We ran DFT-HSE06 on BeZn3SeTeS2 in #25 and found that its calculated Eg^dir is 2.078 eV.
When IGZO (InGaZnO4) in #160 (+0.75% uniaxial strain along [1-100]) is calculated with DD-r²SCANH+SOC, the calculated Eg^dir is 3.987 eV. When unstrained InGaZnO4 (R-3m) is measured, the band gap is 3.27 eV (powder, optical gap).
When Pb3Ge3S2Se2Te2 in #8 is calculated with DFT-PBEsol, the calculated Eg^dir is 0.625 eV.
We ran vdW-DF-cx on CsYSTe in #160 and found that its calculated Eg^dir is 1.857 eV.